Simulation summary

ZnGa2SnO6 (space group R3), +1% uniaxial strain along [11-20] | PET-MAD-S 1.6 (machine-learned potential) | cell volume per atom 10.5 A^3/atom
ZrGa2-type TiAl2 | PET-OMat-S (machine-learned potential) | cell volume per atom 15.9 A^3/atom; vs measured: volume = 16.09 Å³/atom (diffraction)
PtZn2Al (space group P6_3/mmc) | PBEsol | cell volume per atom 15.3 A^3/atom
CaCuGa6 (space group P4/mmm), under 5 GPa pressure | BEEF-vdW | cell volume per atom 18.2 A^3/atom
MgZn3S3Te (space group R3m) | PET-OMat-S (machine-learned potential) | cell volume per atom 23.1 A^3/atom
Y6MoO12 (space group R-3) | r2SCAN | cell volume per atom 13.5 A^3/atom
VRh3 (space group Pm-3m), (111) biaxial strain, ε = +2.4% | CHGNet 0.3.0 (machine-learned potential) | cell volume per atom 14.2 A^3/atom; vs measured: unstrained VRh3 (Pm-3m): volume = 13.55 Å³/atom (diffraction)
V2Al (space group Cmcm) | AM05 | cell volume per atom 13.7 A^3/atom
Sc4InAl2N7 (space group R-3m), under 4.5 GPa pressure | PBEsol | cell volume per atom 10.4 A^3/atom
HfZrTi2N4 (space group R3m), under 6 GPa pressure | r2SCAN | cell volume per atom 10.5 A^3/atom
MnCo4Te6 (space group R-3), (0001) biaxial strain, ε = -2% | r2SCAN (remark: not the ground state; doubtful) | cell volume per atom 20.3 A^3/atom
RhCu3Al6 (space group P3m1) | r2SCAN | cell volume per atom 14.8 A^3/atom
In3GaAl2As6 (space group Cm) | PBEsol | cell volume per atom 25.4 A^3/atom
Co4ZnIn3 (space group P4/mmm) | BEEF-vdW | cell volume per atom 14.6 A^3/atom
BaIrAlO6 (space group P-31c) | SevenNet-l3i5 (machine-learned potential) | cell volume per atom 14.7 A^3/atom
Ti2CN (space group C2/m) | PBEsol | cell volume per atom 9.6 A^3/atom
Ta2Cr (space group I4/mmm), uniaxial strain ∥ [110]: -0.5% | HSEsol+SOC | cell volume per atom 15.5 A^3/atom
InGaP2 (space group P3m1) | PBEsol | cell volume per atom 22.7 A^3/atom
IrSeBr (space group Pmmn), under 2 GPa pressure | r²SCAN+D3(BJ) | cell volume per atom 22.0 A^3/atom
Sr2Zn4Ga3Sn (space group P-4m2), (110) biaxial strain, ε = +2.4% | PBEsol | cell volume per atom 21.4 A^3/atom
3R-tungsten(IV) sulfide | SevenNet-l3i5+D3(BJ) (machine-learned potential) | cell volume per atom 17.3 A^3/atom; vs measured: volume = 17.74 Å³/atom (diffraction)
Ag3P11 (space group Cm) | revTPSS | cell volume per atom 20.3 A^3/atom; vs measured: volume = 20.31 Å³/atom (diffraction)
LiBiO2 (space group P2_1/m) | rev-vdW-DF2 | cell volume per atom 14.7 A^3/atom; vs measured: LiBiO2 (Ibam): volume = 14.51 Å³/atom (diffraction)
Cs2LiRhF6 (space group P-3m1), uniaxial strain ∥ [11-20]: +2% | PET-MAD-S 1.6 (machine-learned potential) | cell volume per atom 17.4 A^3/atom
Ta2NbW2Si4 (space group C2/m) | PET-OMAD-S (machine-learned potential) | cell volume per atom 15.4 A^3/atom
VTe2 (vanadium(IV) telluride) (space group R3m), under 0.5 GPa pressure | r²SCAN+D3(BJ) | cell volume per atom 25.2 A^3/atom; vs measured: VTe2 (C2/m) at ambient pressure: volume = 24.47 Å³/atom (diffraction)
V3Ni2 (space group C2/c) | r²SCAN+rVV10 | cell volume per atom 11.9 A^3/atom
TaNbRu2Cu4 (space group Pmm2), uniaxial strain ∥ [001]: +1% | PBEsol | cell volume per atom 13.5 A^3/atom
ZrS (zirconium monosulfide) (space group P4/nmm), uniaxial strain ∥ [100]: -1% | PBEsol | cell volume per atom 17.3 A^3/atom; vs measured: unstrained ZrS (P4/nmm): volume = 19.88 Å³/atom (diffraction)
LaTiCu2Ni2 (space group P-3m1) | PBEsol | cell volume per atom 16.1 A^3/atom
Ti8Rh (space group I4/mmm), under 12 GPa pressure | GFN1-xTB (tight binding) (remark: doubtful: it relaxed to a cell whose proportions differ from the given one's by over 8%) | cell volume per atom 15.6 A^3/atom
Sc2HfZr3Al6 (space group C2), Imm2 ordering, 33% unlike pairs | r2SCAN | cell volume per atom 19.1 A^3/atom